Simulation summary

NbMn₂Ga (Fm3̄m), FM state
functional: DFT-PBEsol
N(E) within ~0.4 eV of E_F: 0.771 states/eV per atom
spin polarization ratio near the Fermi energy: -74.03 %
maximum atom-resolved spin moment: 1.155 μB

Pt3Co2 (Cmmm)
functional: hybrid DFT (HSE06)
formation energy from the elements: -0.30 eV atom⁻¹

VTe₂ (R3m), 0.5 GPa
functional: DFT (r2SCAN)
magnetic moment per atom: 0.34 μB/atom

TiSiO4 (Cmmm)
functional: DFT (LDA)
average electron effective mass: 0.82 m_0

Nb₃Si₂ (P4/mbm), -2% biaxial strain parallel to (110)
functional: DFT (r2SCAN)
V/N: 15.4 A^3/atom

MnAu₈Cu₂ (C2/m), -0.75% biaxial strain parallel to (100)
functional: hybrid DFT (HSE06)
calculated band gap: 0.00 eV

CoPdPt (Imm2)
functional: OFR2
N(E) within ~0.2 eV of E_F: 0.841 states/eV per atom
average v_F: 3.652 10⁵ m/s
spin polarization ratio near the Fermi energy: -51.13 %
maximum atom-resolved spin moment: 2.028 μB

Y₄CNS₂ (P2/m), +1.6% biaxial strain parallel to (001)
functional: DFT (r2SCAN)
V/N: 18.7 A^3/atom

Ti₂Sn₂SSe₇ (P3m1)
functional: vdW-DF2
N(E) within ~0.4 eV of E_F: 0.511 states/eV per atom

Tl2WF6 (P-3m1), on the lattice of Tl2CrF6
functional: AM05
N(E) within ~0.2 eV of E_F: 1.701 states/eV per atom

CdZn₄Se₄Te (R3m)
functional: DFT (r2SCAN)
V/N: 25.0 A^3/atom

c-BN, -1% biaxial strain parallel to (111)
functional: PET-OMat-S (machine-learned potential)
strain energy: 3.819 meV atom⁻¹
average in-plane stress (tensile positive): -10.46 GPa

Sn4Cd2S3Se3 (C2/m), at 6 GPa
functional: PET-OMAD-S (machine-learned potential)
V/N: 21.7 A^3/atom

BeCu₂GeS₄ (I4̄)
functional: PET-OMAD-S+D3(BJ) (machine-learned potential)
lowest ω_opt(Γ) (< 0 if imaginary): 83.04 1/cm

C₁₆H₁₁ClO (P1)
functional: r²SCAN+D3(BJ)
V/N: 9.9 A^3/atom
observed: volume 10.22 Å³/atom (100 K, diffraction)

Hf₃SnS₅Se₃ (P3m1)
functional: r²SCAN+D3(BJ)
average electron effective mass: 0.53 m_0

La2AgAuO4 (P-1), +2% uniaxial strain along [010]
functional: PBEsol+D3(BJ)
calculated E_g (direct): 1.878 eV

In₃Ga₄BSb₈ (P3m1), uniaxial strain ε = -2.4% along [112̄0]
functional: DFT-PBEsol
strain energy: 3.986 meV atom⁻¹
σ (uniaxial, tension positive): -1.681 GPa

Ti₂FePt (P4/mmm)
functional: WC
N(E) within ~0.2 eV of E_F: 0.902 states/eV per atom
average v_F: 2.729 10⁵ m/s

Sc₄C₃ (I4̄3d)
functional: r²SCANh
calculated band gap: 1.07 eV

YBr₃ (R3̄)
functional: HSE12
calculated E_g (direct): 5.798 eV

TiPdNi₄ (F4̄3m), uniaxial strain ε = -1.2% along [001]
functional: DFT (r2SCAN)
N(E) within ~0.2 eV of E_F: 0.954 states/eV per atom
strain energy: 1.398 meV atom⁻¹
σ (uniaxial, tension positive): -2.984 GPa

Ag₄Ni₄Bi (I4/mmm)
functional: DFT (r2SCAN)
formation energy from the elements: 0.31 eV atom⁻¹

TiPt₂S₂Se₄ (Cm)
functional: HSE06+D3
V/N: 20.8 A^3/atom

MgZr3N4 (Pm-3m)
functional: HISS+SOC
bulk elastic modulus: 264 GPa

ZrTaCr₂C₄ (R3̄m)
functional: PBEsol+DMFT
largest paramagnetic-state d-shell local moment at long times: 1.001 μB
maximum instantaneous local moment of a d shell: 2.121 μB
quasiparticle mass enhancement factor m*/m_b: 2.124

MoRh3Co2 (P-6m2)
functional: PBEsol+SOC
magnetic moment per atom: 0.70 μB/atom

Sc₈HfP₆ (R3̄), 1.5 GPa
functional: DFT-PBEsol
bulk elastic modulus: 79 GPa

SiC (P3m1)
functional: B1WC
calculated band gap: 2.70 eV
observed: SiC (4H, P63mc): band gap 3.23 eV (300 K)

C₂HgN₂Se₂ (C2/m), fixed C₂HgN₂S₂ cell
functional: r²SCAN+D3(BJ)
remark: doubtful
average electron effective mass: 0.79 m_0

BaAs (P6̄m2)
functional: AK13
calculated E_g (direct): 1.391 eV

GaAl₄N₂P₃ (I4̄m2)
functional: rev-vdW-DF2
calculated band gap: 0.00 eV